DFT results

ZrTa24W7 (space group Fm-3m) by DFT-r2SCAN => formation energy -0.01 eV per atom
AgCuCdSiTe4 (space group I-4) by r²SCAN+rVV10 => formation energy -0.20 eV per atom
Zr3Tc2In (space group P-3m1) by r²SCAN+rVV10 => formation energy -0.41 eV per atom
ScTi4N6 (space group Cmcm) by DFT-r2SCAN => formation energy -1.84 eV per atom
AlAsO3 (space group R-3) by optB86b-vdW => formation energy -2.26 eV per atom
rocksalt NdSe (space group Fm-3m) by r²SCAN+rVV10 => formation energy -2.14 eV per atom; vs lab value: formation enthalpy = -409.9 kJ/mol (298 K)
LiLuS2 (space group R-3m) by r²SCAN+rVV10 => formation energy -2.11 eV per atom
Ni2SiO4 olivine by DFT-r2SCAN => formation energy -1.96 eV per atom; vs lab value: formation enthalpy = -1400.8 kJ/mol (orthorhombic, 298 K)
CaMgSi (space group Pnma) by DFT-r2SCAN => formation energy -0.51 eV per atom
Y2Ni (space group C2/m) by DFT-r2SCAN => formation energy -0.26 eV per atom
NiPdTe (space group P4/nmm) by DFT-r2SCAN => formation energy -0.17 eV per atom
Ga2Te3 (space group Imm2) by DFT-r2SCAN => formation energy -0.39 eV per atom; vs lab value: Ga2Te3 (F-43m): formation enthalpy = -199 kJ/mol (298 K, calorimetry)
zircon (ZrSiO4) by DFT-r2SCAN => formation energy -3.42 eV per atom; vs lab value: formation enthalpy = -2035 kJ/mol (powder, 298 K, oxide melt solution calorimetry)
ThNCl (space group R-3m) by optB86b-vdW => formation energy -2.28 eV per atom
PrAgCd (space group Pnma), spin-paired calculation by DFT-r2SCAN => formation energy -0.34 eV per atom
Ga3AlP4 (space group I-42m) by r²SCAN+rVV10 => formation energy -0.56 eV per atom